First-principles data

GGA-PBEsol gives tetragonal In₂AlAs₃ (I4̄m2, #119) a theoretical band gap of 0.27 eV.

PBE+D3(BJ) predicts that As substituting for Se in hexagonal Sc₂CuS₃Se (P6̄m2, #187) (1 in 4) has a density of states within about 0.4 eV of the Fermi level of 0.398 states/eV per atom, a spin polarisation near the Fermi level of -30.41 %, a net spin moment of the cell of 2.28 μB and a largest spin moment on one atom of 0.227 μB.

GGA-PBE predicts that MnP-type nickel germanide has a density of states within about 0.2 eV of the Fermi level of 0.289 states/eV per atom.

GGA-PBEsol gives As substituting for S (site 1 of 3) in hexagonal mercury sulfide (HgS) (P6₃mc, #186) (1 in 18) (remark: doubtful: the moment doesn't fit the electron count, so bands are partly filled on this k-mesh) a net spin moment of the cell of 0.512 μB and a largest spin moment on one atom of 0.062 μB.

MACE-MPA-0 (machine-learned potential) gives B2 CoFe (Pm-3m) a volume of 11.7 Å³/atom. As measured, it has a volume of 11.66 Å³/atom (diffraction).

PET-OMat-S+D3(BJ) (machine-learned potential) gives a sheet of 1T-HfSe2 (P-3m1) (4 layers) a cleavage energy of 0.43 J/m2.

SevenNet-l3i5 (machine-learned potential) predicts that hexagonal Mn₂IrCoGe₂ (P6̄m2, #187) has a lowest optical phonon at the zone centre (negative if imaginary) of -95.00 cm⁻¹.

HSE06@PBE gives the (100) tetragonal GaPSe₄ surface (I4̄, #82) (6.0 Å film) a theoretical smallest direct gap of 2.519 eV.

HSE predicts that As substituting for Te in rhombohedral ordered PbS₀.₅Te₀.₅ (R3̄m, #166) (14.3% As) (remark: doubtful) has a net spin moment of the cell of 1 μB.

PBE+D3(BJ) predicts that a sheet of TaWS4 (Cm) (2 layers) has a work function of 5.88 eV.

GGA-PBEsol gives In substituting for Sn (next to 6 S) in Sn4S7Te (R3m) (1 in 8) a lattice constant a of 7.519 Å, a lattice constant c of 17.74 Å, a mean distance from the doped site to its 6 nearest neighbours of 2.629 Å and a change in volume per atom of -0.814 %.

r²SCAN predicts that a sheet of WMoS2Te2 (under +2.4% of biaxial strain in its plane) has an ionization potential of 5.28 eV.

GGA-PBEsol gives the (110) monoclinic PbSi₅ surface (C2/m, #12) (3.9 Å film) a surface energy of 0.79 J/m2.

GGA-PBEsol predicts that orthorhombic ordered Hf₀.₅Ti₀.₅Si₂ (Amm2, #38) has a density of states within about 0.2 eV of the Fermi level of 0.237 states/eV per atom.

GGA-PBEsol gives a neutral Si vacancy defect (site 7 of 8) in orthorhombic ordered Ge₀.₀₆₂₅Si₀.₉₃₇₅ (Amm2, #38) (32-atom cell, Ge-rich) a formation energy of 3.28 eV.

LDA predicts that a freestanding sheet of CdCl2-type cobalt(II) chloride (5 layers) has a largest spin moment on one atom of 2.451 μB.